DFT results

LaTiO3 [P3m1]; r2SCAN; electronic DOS in a window of about ±0.2 eV centered on the Fermi energy 0.416 states/eV per atom; spin polarization around the Fermi energy 100 %; max. atomic spin moment ms 0.931 μ_B; vs experimental value: LaTiO3 (orthorhombic perovskite, GdFeO3-type, Pnma): ordered moment 0.57 μB (for Ti, neutron powder diffraction)
Hf3Si3N8 [P-6]; MACE-MPA-0+D3(BJ) (machine-learned potential); stiffness matrix element C11 158.4 GPa; stiffness matrix element C12 167.0 GPa; stiffness matrix element C13 98.92 GPa; stiffness matrix element C33 271.4 GPa; stiffness matrix element C44 22.23 GPa
ordered W0.5Mo0.5S2 [P-6m2], under uniaxial strain of +2.4% in the [0001] direction; GFN1-xTB (tight binding) (remark: doubtful: it relaxed to a cell whose proportions differ from the given one's by over 8%); volume 17.7 Å³ per atom
MnTe [P6_3/mmc], under 6 GPa pressure; HSE06; calculated Eg 0.00 eV; vs experimental value: MnTe (P63/mmc): band gap 1.3 eV (roughly, an indirect gap, at liquid-helium temperature, on a bulk sample)
ordered Mg0.75Hg0.25S0.5Se0.5 [Cm]; PBE; CBM effective mass 0.16 m_0
TaVO5 [I4mm]; PBEsol+U; volume 17.0 Å³ per atom; vs experimental value: TaVO5 (Pnma): volume 16.19 Å³/atom (diffraction)
YAl4GaN6 [P3m1]; LDA (remark: doubtful); CBM effective mass 0.37 m_0
WSSe, two-dimensional structure, isotropic in-plane strain of -0.8%; r2SCAN (remark: doubtful); CBM depth below vacuum 4.04 eV
WAs [I4_1md]; r2SCAN (remark: without LO-TO splitting); maximum zone-center phonon frequency (no LO-TO splitting) 282 cm-1
LiAg3Cl4 [P-43m]; PBE; ρ_calc 3.791 g/cc; average nearest-neighbour interatomic distance 2.486 Å; unit cell dimension a 5.915 Å; average nearest-neighbor distance at the 4-coordinate Li site 2.408 Å
ZrTeO5 [Amm2]; PET-OMAD-S (machine-learned potential); maximum zone-centre phonon frequency ω_max of the modelled cell 779.7 cm-1
In2As3Al3N8 [Pm]; PBEsol; CBM effective mass 0.43 m_0
TiCrAlC [P-3m1], P3m1 chemical order, 17% hetero-pairs; MACE-MPA-0 (machine-learned potential); bulk modulus B0 152 GPa
Mn3Co3Sn2 [Amm2], biaxially strained by -3% in the (001) plane; CHGNet 0.3.0 (machine-learned potential); volume 13.8 Å³ per atom
wurtzite GaN [P63mc], -1% uniaxial strain along [1-100]; PET-OMat-S (machine-learned potential); volume 11.7 Å³ per atom; vs experimental value: unstrained GaN (P63mc): volume 11.52 Å³/atom (diffraction)
Re2MoO9 [Cmmm]; TPSS (remark: doubtful: it includes the strain energy of another functional's geometry); ΔEf -1.60 eV/atom
ordered Si0.5Ge0.5 [Imm2]; revPBE; calculated lowest direct band-gap energy E_dir 0.575 eV
CuSbS2O8 [Pm], -2.4% biaxial strain in the (001) plane; PBEsol; maximum first-shell bond length around copper 2.031 Å; strain along the (001) plane normal 1.064 %
CoNiTe2 [P-3m1], +1% uniaxial strain along [0001]; PBE; electronic DOS in a window of about ±0.2 eV centered on the Fermi energy 0.794 states/eV per atom; mean Fermi velocity ⟨vF⟩ 3.298 10⁵ m/s; strain energy Es 0.671 meV per atom; axial stress under uniaxial loading (tensile positive) 1.134 GPa
Bi2Te3, sheet; revPBE (remark: doubtful); directionally averaged hole effective mass (harmonic mean) 0.538 m_0
wurtzite MgO [P6_3mc], under uniaxial strain of -2.4% in the [1-100] direction; PBE; strain energy Es 2.666 meV per atom; axial stress under uniaxial loading (tensile positive) -2.868 GPa
OsPt2 [Immm]; PET-OMat-S (machine-learned potential); volume 15.1 Å³ per atom
In4TeSe2S [Cm]; MACE-MPA-0 (machine-learned potential) (remark: without LO-TO splitting); maximum zone-center phonon frequency (no LO-TO splitting) 285 cm-1
CSi3 [P-4m2], under 3 GPa pressure; Tersoff (force field) (remark: without LO-TO splitting); maximum zone-center phonon frequency (no LO-TO splitting) 897 cm-1